DFT results

compound, space group, system, method, remark, result, expt.
Pb4SnSeTe4, R3m, "(11-20) surface, 6.8 Å film", PBEsol, -, calculated smallest direct gap 0.510 eV, -
NbWTe4, P-6m2, "neutral tungsten on the tellurium site (next to 3 W), 24-atom cell, from the pure elements", PET-OMAD-S (machine-learned potential), doubtful: it includes the strain energy of another functional's geometry, formation energy 4.15 eV, -
(0 0 1)-oriented rock-salt baria surface, Fm-3m, 11.0 Å film, PBEsol, -, calculated band gap 2.18 eV, bulk BaO (Fm-3m): band gap 4.2 eV (single crystal)
SrZrO3, P4/mbm, -, MACE-MPA-0+D3(BJ) (machine-learned potential), -, bulk modulus 150 GPa, "SrZrO3 (Pnma): bulk modulus 157 GPa (powder, quoted from McKnight et al. and Knight and Bull)"
InAl3As3Sb, Cm, -, PBEsol, -, highest zone-centre vibration of the computed cell 351.0 cm⁻¹, -
GaAl4As4Sb, Cm, "neutral As vacancy (site 4 of 4), 30-atom cell", PBE, -, mean outward shift of the defect site's first shell of neighbours -0.415 Å; largest shift of a host atom 1.111 Å, -
(0 1 0)-oriented AuCuSn2 surface, Imm2, 5.2 Å film, PBEsol, -, mean distance to the nearest neighbour 2.636 Å; distance between the film's outermost nuclei 4.686 Å; shortest distance between two atoms 2.414 Å, -
ordered Si0.5Ge0.5C, P-4m2, -, LDA, -, calculated widest gap near the Fermi level 1.413 eV; calculated gap between filled and empty levels 1.413 eV, -